DFT results

Calculations on Al2SeS (space group R3m) with PBE+D3 yield a directional harmonic mean hole mass ⟨1/mh*⟩⁻¹ of 0.541 m0, a Hill-averaged shear modulus GH of 19.43 GPa, a VRH Young's modulus of 48.64 GPa, a C11 of 101.8 GPa and a C12 of 25.86 GPa.
Calculations on the indium gallium phosphide InGaP2 (space group #156) (+1% axial strain in the [11-20] direction) with GFN1-xTB (tight binding) yield an atomic volume of 24.3 Å^3/atom.
Calculations on cubic KAlO2 with GGA-PBEsol yield a bulk modulus K of 96 GPa.
Calculations on a two-dimensional (2D) nanosheet of gallium telluride GaTe (biaxial in-plane strain ε = +1.6%) with GGA-PBE yield a lowest optical phonon frequency at Γ (imaginary shown as negative) of 43.18 cm-1.
With GGA-PBEsol, we obtain for the zirconium niobium nitride ZrNbN2 (space group #123) an average DOS within approximately ±0.2 eV of the Fermi level of 0.440 states/eV per atom.
With r²SCAN, we obtain for Ta7NbC2N2 (space group Pm) (-1.2% biaxial strain in the (010) plane) an average DOS within approximately ±0.4 eV of the Fermi level of 0.357 states/eV per atom, an E_strain of 6.813 meV/atom and an average in-plane stress (tensile positive) of -6.689 GPa.
With LDA (VWN), we obtain for CoAg intermetallic (space group #187) an average DOS within approximately ±0.2 eV of the Fermi level of 1.315 states/eV per atom, a Fermi velocity averaged over the Fermi surface of 2.749 10⁵ m/s, a spin polarization P close to the Fermi level of -76.28 % and a highest spin magnetic moment among all atomic sites of 1.730 Bohr magnetons.
Calculations on BaSrCa2Sn2 intermetallic (space group #31) with HSE06@PBE (remark: doubtful: the step to a band edge, which was taken from another method's bands, may not hold here) yield a calculated Eg (direct) of 0.567 eV.
Calculations on SnWO5 (space group Pmn21) (-1.5% uniaxial strain along [100]) with GGA-PBE yield an atomic volume of 14.4 Å^3/atom.
With r²SCAN, we obtain for HfSiN2O (space group #4) an atomic volume of 15.5 Å^3/atom.
With GGA-PBEsol, we obtain for LaPt2GeSn (space group Pmm2) (-3% uniaxial strain along [001]) an average DOS within approximately ±0.2 eV of the Fermi level of 0.564 states/eV per atom.
With PET-OMat-S (machine-learned potential), we obtain for the copper cobalt sulfide CuCo5S8 (space group #216) (biaxially strained by +1% in the (111) plane) an E_strain of 1.005 meV/atom and an average in-plane stress (tensile positive) of 1.497 GPa.
Calculations on CdTiBi2 (space group R-3m) with PET-OMat-S (machine-learned potential) yield a C11 of 50.51 GPa, a C12 of 41.79 GPa, a C13 of 41.15 GPa, a C33 of 64.51 GPa and a C44 of 13.75 GPa.
With GGA-PBEsol, we obtain for PdNi2 (space group Immm) (spins ferromagnetic) a total magnetic moment per atom of 0.58 μ_B/atom.
With GGA-PBEsol, we obtain for CdIn2Se4 (space group P-42m) (+6.75% shear strain between [110] and [001]) an E_strain of 8.673 meV/atom and a shear component of the stress tensor of 1.449 GPa.
With GGA-PBEsol, we obtain for a two-dimensional (2D) nanosheet of TiSn3S7Se a calculated E_gap of 0.48 eV.
Calculations on the hafnium tin oxide HfSnO4 (space group #65) (+2% axial strain in the [010] direction) with MACE-MPA-0 (machine-learned potential) yield an atomic volume of 12.9 Å^3/atom.
Calculations on the hafnium titanium carbide HfTiC (space group #160) with optB86b-vdW yield an average DOS within approximately ±0.2 eV of the Fermi level of 0.590 states/eV per atom and a Fermi velocity averaged over the Fermi surface of 3.213 10⁵ m/s.
Calculations on the tungsten vanadium silicide WVSi2 (space group #25) (biaxially strained by +2.4% in the (010) plane) with GGA-PBE yield an average DOS within approximately ±0.2 eV of the Fermi level of 0.621 states/eV per atom, a Fermi velocity averaged over the Fermi surface of 3.471 10⁵ m/s, an E_strain of 6.782 meV/atom and an average in-plane stress (tensile positive) of 3.245 GPa.
Calculations on MoS (space group P63/mmc) with GGA-PBEsol (remark: doubtful) yield a formation energy of -0.24 eV atom⁻¹.
With PET-OMat-S (machine-learned potential), we obtain for the indium gallium oxide InGaO3 (space group #148) (-4.5% axial strain in the [11-20] direction) an E_strain of 14.52 meV/atom and a σ_uniaxial (tensile > 0) of -8.485 GPa.
Calculations on the thallium cobalt chromium fluoride Tl2CoCrF7 (space group #74) with PBE+U yield an atomic volume of 16.3 Å^3/atom.
Calculations on Ca2Pb3Sn3 intermetallic (space group #115) (biaxially strained by +0.75% in the (001) plane) with GGA-PBEsol yield a lattice constant a of 4.829 Å, a c of 9.442 Å, a D_calc of 7.979 g cm⁻³, a mean distance to the closest neighbouring atom of 3.365 Å, a minimum distance from Sn to its nearest neighbors of 3.353 Å and a largest Sn–ligand distance in the first coordination shell of 3.415 Å.
With optB88-vdW, we obtain for the yttrium tantalum copper silicide YTaCu2Si4 (space group #99) an average DOS within approximately ±0.2 eV of the Fermi level of 0.287 states/eV per atom.
With optB86b-vdW, we obtain for PbSn2SSe2 (space group #164) (biaxially strained by -1.2% in the (11-20) plane) an E_strain of 2.620 meV/atom and an average in-plane stress (tensile positive) of -1.255 GPa.
With GGA-PBE, we obtain for rock-salt SnSe (space group Fm-3m) an atomic volume of 27.8 Å^3/atom. As measured, it has a volume of 27.27 Å³/atom (diffraction).
With GGA-PBEsol, we obtain for the zirconium iron telluride Zr6FeTe2 (space group #189) a formation energy of -0.61 eV atom⁻¹.
Calculations on the silver indium scandium oxide Ag2InScO4 (space group #164) (biaxially strained by +2% in the (0001) plane) with GGA-PBEsol yield a lattice constant a of 3.295 Å, a c of 12.30 Å, a D_calc of 6.311 g cm⁻³, a mean distance to the closest neighbouring atom of 2.080 Å, a minimum distance from Ag to its nearest neighbors of 2.049 Å and a largest Ag–ligand distance in the first coordination shell of 2.066 Å.
Calculations on the calcium vanadium silicide CaVSi (space group #129) with r²SCAN yield an average DOS within approximately ±0.2 eV of the Fermi level of 0.659 states/eV per atom.
Calculations on the cadmium indium telluride CdIn2Te4 (space group #40) with r²SCAN yield a configurational energy (I-4 ordering taken as zero) of 15.16 meV/atom.
With GGA-PBEsol, we obtain for CuAuBrI (space group #25) (under 3 GPa) a lattice constant a of 4.114 Å, a unit-cell edge length b of 4.164 Å, a c of 5.988 Å, a D_calc of 7.566 g cm⁻³, a mean distance to the closest neighbouring atom of 2.494 Å and a minimum distance from Cu to its nearest neighbors of 2.411 Å.
With PBE+D3(BJ), we obtain for ZrSeTe (space group #187) (using the MoSeTe cell parameters) a calculated E_gap of 0.00 eV.